With rev-vdW-DF2, we obtain for ZnLiPSe$_{4}$ (I-4, #82) an atomic volume of 24.8 A^3/atom.
Calculations on ordered LiTa$_{0.5}$Nb$_{0.5}$O$_{3}$ (R3, #146) with GGA-PBE yield an atomic volume of 11.5 A^3/atom.
Calculations on sodium molybdate (Fd-3m, #227) with WC yield an atomic volume of 13.6 A^3/atom. In the lab, Na2MoO4 (Fd-3m) shows a volume of 13.50 Å³/atom (298 K, diffraction).
Calculations on zirconium germanate (I4$_{1}$/a, #88) with r2SCAN meta-GGA yield an atomic volume of 10.5 A^3/atom. When it is measured, the volume is 10.41 Å³/atom (diffraction).
With GGA-PBE, we obtain for In$_{2}$CS (R3m, #160) an atomic volume of 21.4 A^3/atom.
With GGA-PBEsol, we obtain for ordered GeZr$_{0.5}$Ti$_{0.5}$O$_{4}$ (C222, #21) an atomic volume of 11.7 A^3/atom.
Calculations on Bi2Sc2S3Te3 (Cm) with PBE+D3(BJ) yield an atomic volume of 26.9 A^3/atom.
Calculations on cubic perovskite barium titanate with MACE-MPA-0 (machine-learned potential) yield an atomic volume of 13.1 A^3/atom. Experiment gives it a volume of 12.89 Å³/atom (diffraction).
Calculations on L12 Pt$_{3}$Fe (Pm-3m, #221) with EAM (force field) yield an atomic volume of 13.9 A^3/atom. As measured, it has a volume of 14.42 Å³/atom (diffraction).
Calculations on W$_{3}$VTi$_{6}$Si$_{6}$ (P312, #149) with optB88-vdW yield an atomic volume of 15.1 A^3/atom.
Calculations on alpha-SnO (P4/nmm) with PBE+D3(BJ) yield an atomic volume of 17.5 A^3/atom. As measured, SnO (P4/nmm) has a volume of 17.48 Å³/atom (diffraction).
Calculations on ordered In$_{0.125}$Ga$_{0.625}$Al$_{0.25}$As (Pm, #6) with GGA-PBEsol yield an atomic volume of 23.4 A^3/atom.
Calculations on PtGeSe (Pca21) with PET-MAD-S 1.6 (machine-learned potential) yield an atomic volume of 18.6 A^3/atom. Experimentally, it has a volume of 18.24 Å³/atom (diffraction).
With GGA-PBEsol, we obtain for Zn$_{3}$S$_{2}$Se (Imm2, #44) an atomic volume of 20.2 A^3/atom.
Calculations on ordered CdSe$_{0.25}$Te$_{0.75}$ (Cm, #8) with GGA-PBE yield an atomic volume of 34.7 A^3/atom.
With GGA-PBEsol, we obtain for GeTi$_{2}$O$_{6}$ (C2, #5) an atomic volume of 17.1 A^3/atom.
With SevenNet-0 (machine-learned potential), we obtain for ordered Si$_{0.5}$Ge$_{0.5}$O$_{2}$ (Cmmm, #65) an atomic volume of 8.9 A^3/atom.
Calculations on NbScLi$_{2}$Na$_{2}$N$_{4}$ (Pm, #6) with PET-OMat-S (machine-learned potential) yield an atomic volume of 12.2 A^3/atom.
With SevenNet-l3i5 (machine-learned potential), we obtain for Mg4ZnCdO6 (Cm) an atomic volume of 13.0 A^3/atom.
With DFT-LDA, we obtain for 2H-tantalum disulfide an atomic volume of 17.8 A^3/atom. Experiment gives it a volume of 19.18 Å³/atom (diffraction).
With GGA-PBE, we obtain for Ni$_{6}$GeSi$_{5}$ (Pm, #6) an atomic volume of 12.0 A^3/atom.
With GGA-PBE, we obtain for MoTiSrBa$_{2}$O$_{8}$ (R3m, #160) an atomic volume of 17.3 A^3/atom.
Calculations on Al$_{2}$YLaO$_{6}$ (P4/mmm, #123) with GGA-PBEsol yield an atomic volume of 10.3 A^3/atom.
Calculations on NbScSi$_{2}$ (Pmn2$_{1}$, #31) with PET-OMAD-S+D3(BJ) (machine-learned potential) yield an atomic volume of 15.5 A^3/atom.
Calculations on RePb$_{2}$NaO$_{6}$ (Fm-3m, #225) with GGA-PBEsol yield an atomic volume of 13.4 A^3/atom.
With GGA-PBE, we obtain for ordered FeTe$_{1.75}$S$_{0.25}$ (R3, #146) an atomic volume of 19.7 A^3/atom.
With PBE+D3(BJ), we obtain for ordered Hf$_{0.5}$Zr$_{0.5}$Br$_{3.5}$Cl$_{0.5}$ (P1, #1) an atomic volume of 31.8 A^3/atom.
With r2SCAN meta-GGA, we obtain for Al$_{2}$B$_{4}$P$_{3}$N$_{3}$ (C2, #5) an atomic volume of 10.5 A^3/atom.
With SevenNet-0 (machine-learned potential), we obtain for TiZrHfN$_{3}$ (C2, #5) an atomic volume of 11.3 A^3/atom.
Calculations on YPtSb (F-43m) with GGA-PBEsol yield an atomic volume of 23.2 A^3/atom. In the lab, YPtSb (F-43m) shows a volume of 23.05 Å³/atom (diffraction).
Calculations on HgTe (F-43m) with GGA-PBE yield an atomic volume of 37.0 A^3/atom. Experimentally, it has a volume of 34.01 Å³/atom (diffraction).
With GGA-PBE, we obtain for copper diselenide (Pnnm, #58) an atomic volume of 20.0 A^3/atom. When it is measured, the volume is 19.43 Å³/atom (diffraction).